Calculated properties

| formula | space group | system | measured | functional | volume [Å3/atom] |
|---|---|---|---|---|---|
| Cu3P | P-3m1 | - | volume 13.03 Å³/atom (diffraction) | SevenNet-l3i5 (machine-learned potential) | 12.7 |
| RuWCN | Pmm2 | - | - | MS2 | 10.0 |
| AlO3V | R3c, no. 161 | treated as non-magnetic | - | DFT (PBE) | 9.3 |
| B3 aluminum phosphide | - | (110) in-plane biaxial strain of +1% | - | DFT (PBEsol) | 20.7 |
| Ga4SSe2Te | P3m1, no. 156 | P3m1 ordering, 25% unlike pairs | - | PBE+D3(BJ) | 25.1 |
| Zr2GeSiO8 | I-4 | -2.4% uniaxial strain along [110] | - | rigid-ion Morse (force field) | 10.1 |
| Sc2AlN3 | Immm | +1% biaxial strain in the (001) plane | - | MS2 | 10.6 |
| InSb3Se3Te3 | Cm, no. 8 | - | - | optB88-vdW | 31.0 |
| Sr3Zr3Co2Ni2 | Cm | +1% biaxial strain in the (100) plane | - | PET-OMat-S (machine-learned potential) | 24.1 |
| HfSe4V | P2/m, no. 10 | (100) in-plane biaxial strain of +0.75% | - | PBE+D3(BJ) | 21.7 |
| Ba2ZrTiO6 | P4/mmm | +1% uniaxial strain along [001] | - | DFT (PBEsol) | 13.6 |
| IKO4 | I41/a, no. 88 | - | volume 17.49 Å³/atom (diffraction) | DFT-LDA | 15.6 |
| rutile-type silica | - | - | volume 7.75 Å³/atom (diffraction) | PET-OMat-S (machine-learned potential) | 8.1 |
| CuZr | Pm-3m, no. 221 | (001) in-plane biaxial strain of +0.75% | - | DFT-LDA | 16.4 |
| B2 cesium bromide | - | - | - | PET-MAD-S 1.6 (machine-learned potential) | 40.4 |
| hafnium silicate | Cmc21, no. 36 | - | HfSiO4 (I41/amd): volume 10.73 Å³/atom (diffraction) | MACE-MPA-0+D3(BJ) (machine-learned potential) | 23.3 |
| AlGa3N4 | P-43m, no. 215 | - | - | MACE-MPA-0 (machine-learned potential) | 11.4 |
| Al2NiRu | P4/mmm, no. 123 | (001) in-plane biaxial strain of -1.5% | - | DFT (PBEsol) | 12.3 |
| cubic sodium sulfide | - | (001) in-plane biaxial strain of -1.6% | unstrained Na2S (Fm-3m): volume 23.39 Å³/atom (diffraction) | DFT (PBE) | 23.0 |
| HfO8Ti2V | P2, no. 3 | - | - | PET-OMat-S (machine-learned potential) | 12.3 |
| Ge5Se4Te | C2/m, no. 12 | external pressure of 0.5 GPa | - | PET-OMat-S (machine-learned potential) | 23.4 |
| CoNiSi4 | P4/mmm, no. 123 | (001) in-plane biaxial strain of -3% | - | GFN1-xTB (tight binding) | 14.2 |
| Cd2PbSSe2 | P-3m1, no. 164 | (0001) in-plane biaxial strain of +2.4% | - | WC | 24.2 |
| RuW | P-6m2, no. 187 | - | - | DFT (PBE) | 15.0 |